DFT results

## MnCoPt2 (space group P4/mmm, no. 123)
DFT-r2SCAN results
max. atomic moment: 3.94 μB
saturation magnetic polarisation Js: 0.00 T
magnitude of the spin polarization at the Fermi level: 0.0 %
FM stabilisation energy against the most favourable competing order: -44 meV per magnetic atom

## Au2O2(NO3) (space group C2/m)
r2SCAN+rVV10 results
enthalpy of formation: -0.03 eV/atom

## LuPt3B2 (space group P6/mmm)
DFT-r2SCAN results
atomic volume: 13.9 A^3/atom

## RbCrF6 (space group R-3, no. 148)
DFT-r2SCAN results
enthalpy of formation: -2.70 eV/atom

## Rb2NiCl6 (space group Fm-3m, no. 225)
DFT-PBE results
computed E_gap: 0.66 eV

## BiSnSbO6 (space group P312, no. 149)
DFT-r2SCAN results
density: 7.34 g/cm³
energy relative to the most stable decomposition products: 30 meV per atom
cohesive energy per atom: 4.40 eV/atom

## Re3Al2 (space group I4/mmm)
DFT-r2SCAN results
computed E_gap: 0.00 eV

## Mn3SeS2 (space group Cmc2_1, no. 36)
DFT-r2SCAN results
magnetization M: 0.00 μ_B/atom

## Lu2NbO5(OH) (space group P1)
DFT-r2SCAN results
atomic volume: 11.2 A^3/atom

## LuAgMgTe3 (space group R3m, no. 160)
DFT-HSE06 results
computed minimum vertical gap between the valence and conduction bands: 2.65 eV

## U2Co3Al (space group P6_3/mmc, no. 194)
DFT-r2SCAN results
enthalpy of formation: -0.21 eV/atom

## PaPtSi (space group I4_1md, no. 109)
DFT-r2SCAN results
computed E_gap: 0.00 eV

## Pb2CdWO6 (space group C2, no. 5)
DFT-r2SCAN results
enthalpy of formation: -1.73 eV/atom

## Y3C2Cl (space group P-3m1, no. 164)
DFT-r2SCAN results
magnetization M: 0.00 μ_B/atom

## manganese silicon phosphide (space group I-42d, no. 122)
DFT-r2SCAN results
max. atomic moment: 3.94 μB
saturation magnetic polarisation Js: 0.00 T
FM stabilisation energy against the most favourable competing order: -199 meV per magnetic atom

## GdAl3(BO3)4 (space group R32)
DFT-r2SCAN results
atomic volume: 9.1 A^3/atom
experiment: volume = 9.06 Å³/atom (diffraction)

## Mg2Cu2BeSi (space group Cmcm)
DFT-r2SCAN results
density: 4.39 g/cm³
energy relative to the most stable decomposition products: 36 meV per atom
cohesive energy per atom: 3.45 eV/atom
density of states at the Fermi level: 0.14 per eV per atom

## ZrTiW (space group Imma, no. 74)
DFT-PBE results
atomic volume: 18.7 A^3/atom

## La3SbSe3 (space group R3c, no. 161)
r2SCAN+rVV10 results
density: 6.56 g/cm³
energy relative to the most stable decomposition products: 1 meV per atom
cohesive energy per atom: 5.49 eV/atom

## D022 vanadium trialuminide (space group I4/mmm, no. 139)
DFT-PBE results
magnetization M: 0.00 μ_B/atom

## Ba2YPaO6 (space group Fm-3m, no. 225)
DFT-r2SCAN results
atomic volume: 17.0 A^3/atom

## BiUTe (space group I4/mmm, no. 139)
the Hubbard-I limit (on PBEsol, with multiplets scaled as the lanthanides' are) results
f-ion oxidation state (Hubbard-I): 3
valence-band-to-f charge-transfer energy in the Hubbard-I approximation: 4.1 eV

## rock-salt silver iodide
an optimally tuned hybrid (PBE-based, with a spin-orbit correction) results
excess of the minimum direct energy gap over Eg as predicted by the optimally tuned hybrid: 1.68 eV

## SrPd (space group Pnma, no. 62)
DFT-r2SCAN results
computed E_gap: 0.00 eV